Pb2S3 (#166) was studied in vdW-DF-cx, where its atomic volume equals 24.0 Å^3/atom. BaPt2As (#141) was studied in r²SCAN+rVV10, where its atomic volume equals 27.4 Å^3/atom. Within DFT (r2SCAN), NiPtO3 (#161) is found to have an atomic volume of 10.4 Å^3/atom. Within r²SCAN+U, AlTiBO5 (#14) is found to have an atomic volume of 9.1 Å^3/atom. Within hybrid DFT (HSE06), YMoB4 (#55) is found to have an atomic volume of 10.4 Å^3/atom. Experimentally, it has a volume of 10.51 Å³/atom (diffraction). famatinite Cu3SbS4 (I-42m) was studied in DFT (r2SCAN), where its atomic volume equals 19.4 Å^3/atom. In experiments on it, the volume is 19.55 Å³/atom (diffraction). Within DFT (r2SCAN), MnGeN2 (manganese germanium nitride) (#122) is found to have an atomic volume of 11.7 Å^3/atom. Within DFT (r2SCAN), HgSi3C3 (#223) is found to have an atomic volume of 11.9 Å^3/atom. Within DFT-PBEsol, α-tin monoxide is found to have an atomic volume of 17.2 Å^3/atom. Experimentally, it has a volume of 18.13 Å³/atom (296 K, diffraction). Hg2CdZnS4 (P-42m) was studied in r²SCAN+rVV10, where its atomic volume equals 23.7 Å^3/atom. TiV2O7 (#14) was studied in r²SCAN+U, where its atomic volume equals 17.6 Å^3/atom. LiCuRu4O8 (F-43m) was studied in DFT (r2SCAN), where its atomic volume equals 10.7 Å^3/atom. Within DFT (r2SCAN), LiMgScTeSe2 (#160) is found to have an atomic volume of 24.4 Å^3/atom. CaMgSn2O6 (#146) was studied in DFT (r2SCAN), where its atomic volume equals 12.2 Å^3/atom. Within DFT (r2SCAN), NaHg8 (#191) is found to have an atomic volume of 25.7 Å^3/atom. KNbO3 (potassium niobate) (#148) was studied in r²SCANh, where its atomic volume equals 15.1 Å^3/atom. In the lab, KNbO3 (P4mm) shows a volume of 12.98 Å³/atom (diffraction). Within DFT (r2SCAN), Al2SnTe (#122) is found to have an atomic volume of 30.3 Å^3/atom. MgZr6In (#225) was studied in DFT (r2SCAN), where its atomic volume equals 22.3 Å^3/atom. Within DFT (r2SCAN), KZrBi (#129) is found to have an atomic volume of 33.3 Å^3/atom. Ag2MgSiTe4 (#82) was studied in r²SCAN+rVV10, where its atomic volume equals 30.7 Å^3/atom. Cu2TiTa3O11 (#9) was studied in r²SCAN+U, where its atomic volume equals 12.1 Å^3/atom. Within DFT (r2SCAN), Sr2CaTi3Pd6Sb6 (#164) is found to have an atomic volume of 21.9 Å^3/atom. Bi6TaO12 (#148) was studied in r²SCAN+rVV10, where its atomic volume equals 15.1 Å^3/atom. Within DFT (r2SCAN), CaZnAsP (#12) is found to have an atomic volume of 20.0 Å^3/atom.